First-principles data

ordered Hf₀.₅Zr₀.₅Rh₂ (F4̄3m); r²SCAN; calculated band-gap energy: 0.0 eV
PNO (P32); r²SCAN; lowest optical-branch frequency at the BZ center (negative for an imaginary mode): 166.8 cm^-1; average electronic part of the relative permittivity: 3.267; polarization-averaged long-wavelength refractive index: 1.807; Δn (n_e − n_o): 0.030
Al₃GaIn₂As₆ (C222); HSE06; calculated band-gap energy: 1.6 eV
PdRuSi₂ (Pmc2₁); PET-OMat-S (machine-learned potential) (remark: without LO-TO splitting); highest-frequency Γ mode without LO–TO splitting: 420 cm^-1
Nb3VAu3 (P-6m2); WC (remark: not the ground state); net spin moment: 0.2 μB per atom
GaLa₂Si₂ (Immm); HSE03+SOC; near-Fermi-level density of states (DOS, window half-width ≈ 0.2 eV): 0.550 states/eV per atom
PbRhTiLi (F4̄3m); LDA (remark: without LO-TO splitting); highest-frequency Γ mode without LO–TO splitting: 390 cm^-1
Ta₅Sc (P6̄2m); TM; calculated band-gap energy: 0.0 eV
Ga₃Cu₃SiSe₈ (P4̄); PBEsol; calculated E_g^dir: 0.784 eV
ordered Al₀.₂₅Ga₀.₇₅N (I4̄2m); r²SCAN; calculated band-gap energy: 2.8 eV [expt.: Al0.25Ga0.75N (alloy, P63mc): band gap 3.95 eV (film, 106 nm, 300 K, spectroscopic ellipsometry)]
Pd2GeSi (Fm-3m); MACE-MPA-0 (machine-learned potential); polycrystalline P-wave velocity: 3.932 km s⁻¹; aggregate shear-wave velocity V_S: 0.713 km s⁻¹; elastic Debye temperature θ_D: 98.04 K
CuSrAsF (P4/nmm), shear strain of +1.12% between the [100] and [001] directions; HSEsol; calculated band-gap energy: 0.0 eV